First-principles data

MgHgZn2Te4 [P-4m2], -2.25% uniaxial strain along [100] by DFT-r2SCAN -> lowest zone-centre optic mode frequency (negative when imaginary) 25.39 1/cm
Zr4Cr3N7 [C2/m] by MACE-MPA-0 (machine-learned potential) (remark: without LO-TO splitting) -> highest-frequency Γ mode without LO–TO splitting 513 1/cm
ordered Cd0.5Hg0.5Te [#187], initial space group Amm2 by DFT-PBE -> volume 36.1 Å3/atom
ordered Sn0.25Ge0.125Si0.625 [#8] by DFT-PBEsol (remark: doubtful: it includes the strain energy of another functional's geometry) -> formation enthalpy 0.12 eV/atom
TiCo2Al [P4/mmm] by MACE-MPA-0 (machine-learned potential) -> volume 12.3 Å3/atom
Cd5PbS6 [Cm] by PET-OMat-S (machine-learned potential) -> lowest zone-centre optic mode frequency (negative when imaginary) 36.72 1/cm
SnWO5 [#107] by vdW-DF-cx -> volume 19.0 Å3/atom
NbW3Se8 [#25] by optB88-vdW (remark: doubtful: it includes the strain energy of another functional's geometry) -> formation enthalpy -0.60 eV/atom
B2 ZrRu by DFT-PBE -> D(E) averaged from about 0.2 eV below to about 0.2 eV above EF 0.305 states/eV per atom, Fermi velocity averaged over the Fermi surface 6.495 10⁵ m/s, direction-averaged Drude plasma frequency 4.954 eV, ⟨ρλ⟩ (orientational average) 15.74 10⁻¹⁶ Ω m²
MnCr2O4 (manganese chromite) [#109] by rigid-ion Morse (force field) (remark: doubtful) -> lowest zone-centre optic mode frequency (negative when imaginary) 162.3 1/cm
HfRuTi2O8 [#3], in the unit cell of HfZrTi2O8 by DFT-PBE -> mean nearest-neighbour distance 1.979 Å, ⟨dNN⟩ (Ru site, 6-fold coordination) 2.027 Å
Sc2PdO3S [#187] by DFT-PBE (remark: doubtful: it includes the strain energy of another functional's geometry) -> formation enthalpy -2.00 eV/atom
cubic SrSnO3 [Pm-3m] by GW (G₀W₀@PBE) -> calculated bandgap energy 3.06 eV; vs experiment: SrSnO3 (Pnma): band gap 3.88 eV (powder, optical absorption edge)
Pb3ZrTi2O9 [#65] by PBEsol+U (remark: doubtful) -> me* 0.76 mₑ
ordered In0.5Al0.5As0.5Sb0.5 [#6] by PBE+D3 -> volume 29.3 Å3/atom
rock-salt CaS [Fm-3m], at 0.5 GPa by DFT (LDA) -> calculated min. direct gap 3.085 eV; vs experiment: CaS (NaCl structure, Fm-3m) at ambient pressure: smallest direct gap 5.34 eV (2 K, at X)
CoNi3Si8 [#166], uniaxial strain ε = -1% along [100] by GFN1-xTB (tight binding) -> energy relative to the unstrained structure 0.302 meV per atom, uniaxial stress (+ tensile, − compressive) -0.720 GPa
Ir3Ni5 [Cmm2] by PET-OMat-S (machine-learned potential) -> bulk modulus K 243 GPa
NbWSSe3 [#156] by GFN1-xTB (tight binding) -> bulk modulus K 52 GPa
ZrGe5N8 [#166] by rev-vdW-DF2 -> me* 0.12 mₑ
Pb6S5Se [P-3m1], +4.5% biaxial strain in the (0001) plane, other dimensions held by DFT-PBE -> hole conductivity effective mass (directional harmonic mean) 0.191 mₑ, energy relative to the unstrained structure 36.41 meV per atom, mean biaxial stress (tension positive) 4.334 GPa
CoNiAl2 [#10], (010) plane strained biaxially by +1.5%, remaining dimensions unchanged by DFT-PBE -> net spin moment 0.22 Bohr magnetons per atom
TaV3N4 [#25] by DFT-PBEsol -> volume 9.0 Å3/atom
HfSnS4 [#51] by SCAN (remark: doubtful: it includes the strain energy of another functional's geometry) -> energy difference ΔE with respect to the I-4m2 ordered configuration -1.686 meV per atom
SnPtS4 [P2/m] by MACE-MPA-0+D3(BJ) (machine-learned potential) (remark: without LO-TO splitting) -> highest-frequency Γ mode without LO–TO splitting 330 1/cm
SnGe2Si2 [Cm], +1.5% biaxial strain in the (001) plane by GLLB-SC -> calculated bandgap energy 0.55 eV
CoVO4 [#65], +0.5% equibiaxial strain in (010) by DFT-PBEsol -> volume 9.1 Å3/atom
Ge11Sn3 [#8] by DFT-PBE -> D(E) averaged from about 0.4 eV below to about 0.4 eV above EF 0.061 states/eV per atom
calcite-type AlBO3 [R-3c] by DFT-PBE -> calculated bandgap energy 5.86 eV
wurtzite magnesium telluride [#186], uniaxial strain ε = +2.4% along [0001] by HSE06@PBE -> calculated bandgap energy 3.00 eV; vs experiment: unstrained MgTe (β, wurtzite, P63mc): band gap 3.49 eV (direct)
ordered Sc0.5Ga0.5N [#123] by DFT-PBEsol (remark: doubtful) -> VRH shear modulus G 139.2 GPa, Hill-averaged Young's modulus 341.1 GPa, c11 425.4 GPa, c12 73.15 GPa, c13 131.7 GPa, c33 336.4 GPa
LaAgO3 [#167], input structure in space group R3c by LAK -> E − E(R-3c) 0.00 meV per atom